DFT results

formula; space group; functional; volume [A^3/atom]; lab value
B2NP; P3m1, no. 156; PBEsol; 8.7; -
Sb2S3 (antimony sulfide); C2/m, no. 12; PBEsol+D3; 23.0; Sb2S3 (Pnma): volume = 24.33 Å³/atom (225 K, diffraction)
C15 lanthanum dialuminide; -; PET-OMat-S (machine-learned potential); 22.6; -
Co3Pd; P-6m2, no. 187; SevenNet-l3i5 (machine-learned potential); 12.2; -